First-principles data

DFT (LDA) gives Cr<sub>2</sub>OSe (P-4m2, #115) (remark: not the ground state) a calculated band gap of 0.00 eV.

DFT (r2SCAN) gives Zr<sub>4</sub>NbN<sub>5</sub> (R-3m, #166) a density of states within about 0.2 eV of the Fermi level of 0.326 states/eV per atom.

DFT (PBEsol) predicts that pyrite FeS<sub>2</sub> has a lattice constant a of 5.328 Å, a density of 5.268 g/cm³ and a mean distance to the nearest neighbour of 2.191 Å. When it is measured, a = 5.42 Å (C2 (pyrite type), diffraction) and the density is 4.9 g/cm³ (pyrite, mean specific gravity of gem material).

MACE-MPA-0 (machine-learned potential) gives Ti4VCN4 (R3m) (+0.5% uniaxial strain along [0001]) an energy relative to the unstrained cell of 0.255 meV/atom and a uniaxial stress, positive in tension of 1.730 GPa.

PBE+U predicts that Y<sub>2</sub>FeCoO<sub>6</sub> (P2<sub>1</sub>/c, #14) has a largest spin moment on one atom of 4.220 μB.

SevenNet-0 (machine-learned potential) predicts that Sc<sub>3</sub>IrC<sub>4</sub> (Immm, #71) has a volume of 11.8 Å³/atom. Measurements on Sc3IrC4 (C2/m) find a volume of 11.57 Å³/atom (diffraction).

PBE+SOC predicts that HfNi<sub>2</sub>Si<sub>2</sub> (I4/mmm, #139) has a density of states within about 0.2 eV of the Fermi level of 0.537 states/eV per atom.

DFT (PBE) predicts that BaHgPb (C2/m) has a volume of 34.8 Å³/atom.

PBE+D3(BJ) predicts that InGa<sub>2</sub>N<sub>3</sub> (Cm, #8) (+2% biaxial strain in the (100) plane) has a calculated smallest direct gap of 0.344 eV.

DFT (LDA) gives SnSi<sub>2</sub>C<sub>3</sub> (I-4m2, #119) a mean electron effective mass of 0.28 m_e.

DFT (PBEsol) predicts that Ga<sub>4</sub>Al<sub>2</sub>SbPAs<sub>4</sub> (C2, #5) (-2% biaxial strain in the (001) plane) has a longest distance from Ga to its first shell of neighbours of 2.569 Å and a strain normal to the (001) plane of 1.847 %.

CHGNet 0.3.0 (machine-learned potential) gives In2AlN3 (Immm) (on the lattice of Sc2AlN3) a bulk modulus of 355 GPa.

PET-OMat-S+D3(BJ) (machine-learned potential) predicts that CuBiSCl<sub>2</sub> (Cmcm, #63) (+1% uniaxial strain along [100]) has an energy relative to the unstrained cell of 0.262 meV/atom and a uniaxial stress, positive in tension of 0.422 GPa.

DFT (PBEsol) predicts that ordered Ga<sub>0.25</sub>Al<sub>0.75</sub>N (Cm, #8) (-2.25% biaxial strain in the (001) plane) has a lattice constant a of 11.19 Å, a lattice constant b of 3.060 Å, a lattice constant c of 5.453 Å, a density of 4.135 g/cm³, a mean distance to the nearest neighbour of 1.878 Å and a shortest distance from N to its first shell of neighbours of 1.866 Å.

DFT (r2SCAN) gives Sn<sub>5</sub>SbAs<sub>6</sub> (Cm, #8) a density of states within about 0.4 eV of the Fermi level of 0.359 states/eV per atom.

DFT (PBE) gives a sheet of CoNbS4 an ionization energy of 5.26 eV.